LaNi3In6 (Pmmn): theory against experiment

Volume: calculated: PBE 20.59 Å³/atom; r2SCAN 20.11 Å³/atom | measured: 20.12 Å³/atom (diffraction)